Calculated properties

In3AlBi4 (P-43m, no. 215) / r2SCAN / MFP below which phonons contribute 50% of κ_lat at room temperature (r²SCAN, BTE) 212.5 nm / four-phonon (4ph) share of scattering among the phonons responsible for heat transport at room temperature from the Peierls–Boltzmann equation in r2SCAN 43.6 %
rock-salt LiBr / DD-RSH-CAM with spin-orbit coupling / calculated smallest vertical gap relative to the band gap E_g, both from DD-RSH-CAM 0.00 eV
TiNbCu (P4/nmm, no. 129) / r2SCAN / second-highest principal plasma energy divided by the highest 1 / planar-surface α_s 37 % / T_vis (daylight, 10 nm thick film) 20 % / localized surface plasmon resonance quality factor −ε_1/ε_2 at 633 nm 0.21 / R(633 nm) 62 % / reflectance contrast between polarisations at 633 nm 7 points
LaMgGa (P-62m), (0001) surface / PBEsol / surface energy 1.16 J m-2
Cu2MgSnSe4 (I-42m, no. 121), wavelength: 248 / HSE06 / real part of the complex refractive index at 248 nm from HSE06 bands 2.82 / optical birefringence at a wavelength of 248 nm based on the HSE06 electronic structure 0.085
Th3P2N2 (R-3m, no. 166) / rev-vdW-DF2 / V/N 21.3 Å³/atom
Mg2ZnAs2 (P3m1, no. 156) / G0W0 with spin-orbit coupling / calculated VBM–CBM gap 1.33 eV
wurtz-stannite Ag2CdSnS4, temperature: 600, bands: hse06, doping: 19 / Boltzmann transport with scattering in proportion to the density of states (r2SCAN's bands fitted to HSE06's, with spin-orbit coupling) / n-type Seebeck coefficient S (10¹⁹ cm⁻³, 600 K, DOS-proportional scattering) -126 μV/K / Seebeck coefficient at 600 K and a hole concentration of 10¹⁹ cm⁻³ (scattering rate proportional to the DOS) 332 μV/K
(110) MgTa2O6 surface (Pbcn, no. 60) / r2SCAN / surface energy 1.24 J m-2
Ag2AsSe3 (P-1, no. 2) / r2SCAN / highest zone-centre vibrational wavenumber excluding the longitudinal-optical (LO) shift 263 1/cm
Mg4ZnTe5 (R3m, no. 160) / Boltzmann equation in r2SCAN+rVV10 / Wigner coherence term as a fraction of the total lattice thermal conductivity at room temperature (r2SCAN, Boltzmann transport) 1.22 % / ratio of maximum to minimum directional lattice thermal conductivity at room temperature from the Boltzmann transport equation with the r2SCAN functional 1.19 / smallest eigenvalue of the κ_L tensor at room temperature (r2SCAN-BTE) 7.69 W/m·K / mean relative phonon linewidth at room temperature (BTE, r2SCAN) 0.92 % / orientation-averaged phonon thermal conductivity at room temperature from r²SCAN Boltzmann transport calculations 8.65 W/m·K / average κ_lat (r2SCAN+vdW, 300 K, grain size 20 nm) 2.25 W/m·K
chalcopyrite LiAlTe2, temperature: 300 / HSE06 / component of the lattice thermal conductivity tensor along c at room temperature (DFT-HSE06, BTE) 8.84 W/m·K
Co2Al3 (P-3m1), (10-10) surface / r2SCAN / surface energy 1.88 J m-2
CaBi2 (Cmcm, no. 63) / r2SCAN / V/N 31.2 Å³/atom [experiment: volume 30.82 Å³/atom (diffraction)]
In3Te2 (R-3m, no. 166) / r2SCAN / shear modulus of elasticity 9 GPa / tensile modulus 23 GPa
Tb3Ni6Ga2 (Im-3m, no. 229) / phonons alone in r2SCAN, at 300 K / r2SCAN electron mean free path at room temperature 2.5 nm